DFT results

Sc2Au2Zn3, (100) thin film, thickness ≈ 9 Å, indices referred to the ordered cell; DFT-HSE06; work function: 3.64 eV
(11-20)-oriented InBiO2 surface [R-3m, no. 166], 8.4 Å slab; r2SCAN+D3(BJ)-ATM; work function: 3.86 eV
MgTaRu2 [Fm-3m], (110) surface, 8.8 Å film; DFT-r2SCAN; work function: 4.46 eV
AuNi3Sn3 [Cm], (010) surface, 8.0 Å film; DFT-PBEsol; work function: 4.58 eV
(100)-oriented SrMnGe surface [P4/nmm, no. 129], 6.0 Å slab; DFT-HSE06 (remark: doubtful); work function: 2.72 eV
(100)-oriented CaPtAl surface [P4/nmm, no. 129], 4.2 Å slab; AM05; work function: 2.00 eV
Nb5Ni, (010) thin film, ≈13-Å-thick layer, film plane {110} in the underlying cubic frame; DFT-r2SCAN; work function: 4.60 eV
2H-VSe2, two-dimensional crystal, 2-layer slab; HLE17; work function: 6.99 eV; vs expt.: VSe2 (P-3m1): work function 5 eV (film, 1 layer, 300 K, synchrotron photoemission)
(110)-oriented CoNiCuAl surface [F-43m, no. 216], 7.9 Å slab; DFT-r2SCAN (remark: doubtful); work function: 4.76 eV
(001)-oriented FeAl surface [Imma, no. 74], 8.2 Å slab; DFT-r2SCAN; work function: 4.40 eV
Ti2Ni3Cu3 [R32], (10-10) surface, 5.9 Å film; DFT-PBEsol; work function: 4.42 eV
(110)-oriented ScRu2Bi surface [Fm-3m, no. 225], 6.8 Å slab; HSE12s+SOC; work function: 3.91 eV
(10-10)-oriented Sr2Zn6Ga3 surface [P-62m, no. 189], 13.3 Å slab; r2SCAN+D3(BJ)-ATM; work function: 3.24 eV
Hf2IrPd, (001) film, about 9 Å thick (on the ordered crystal's own axes), with Rh for the outermost Ir; HISS; work function: 4.10 eV
(110)-oriented YTi2Rh3 surface [P4/mmm, no. 123], 8.7 Å slab; DFT-HSE06; work function: 3.84 eV
ScNiGa2 [Cmcm], (010) surface, 4.7 Å film; DFT-r2SCAN; work function: 3.70 eV
(100)-oriented Ca2Sc2Sb2P surface [I4/mmm, no. 139], 9.7 Å slab; DFT-HSE06; work function: 3.02 eV
(001)-oriented MoCo8 surface [I4/mmm, no. 139], 5.2 Å slab; BEEF-vdW (remark: doubtful); work function: 4.86 eV
(11-20)-oriented Hf2ZrNbN4 surface [R-3m, no. 166], 6.3 Å slab; DFT (LDA); work function: 3.08 eV
(101)-oriented YIn6 surface [P4/nbm, no. 125], 7.7 Å slab; HISS; work function: 4.30 eV
Ta2NbGe2 [P4/mbm], (100) surface, 6.8 Å film; DFT-PBEsol; work function: 4.52 eV
HfZrS2Te2 [P2/m, no. 10], two-dimensional crystal, layer number N = 1; r2SCAN+D3(BJ) (remark: doubtful); work function: 5.07 eV
(010)-oriented TiWB2 surface [Pmc21, no. 26], 13.4 Å slab; DFT-HSE06; work function: 4.47 eV
(11-20)-oriented IrCo3Ni2 surface [P3m1, no. 156], 7.7 Å slab; DFT-PBEsol; work function: 4.67 eV
ScAgGe [P-6m2], (11-20) surface, 6.5 Å film; vdW-DF-cx; work function: 4.04 eV
(11-20)-oriented Au2SnSb surface [R3m, no. 160], 10.3 Å slab; DFT-HSE06; work function: 4.43 eV
(100)-oriented MnFeSn4 surface [I422, no. 97], 9.7 Å slab; DFT-PBEsol; work function: 4.36 eV
(11-20)-oriented Co2Ag2Cu surface [R3m, no. 160], 8.0 Å slab; DFT-PBEsol; work function: 4.33 eV
(110)-oriented V2CrCo surface [P4/mmm, no. 123], 4.1 Å slab; PBEsol+SOC; work function: 4.57 eV
Y2CuTe [Cmcm], (010) surface, 11.2 Å film; DFT-r2SCAN; work function: 3.74 eV
(100)-oriented BaAg2BiAs surface [P4/nmm, no. 129], 7.0 Å slab; DFT-HSE06; work function: 4.26 eV
(101)-oriented In2AsSb surface [P4/nmm, no. 129], 8.5 Å slab; DFT-HSE06; work function: 4.05 eV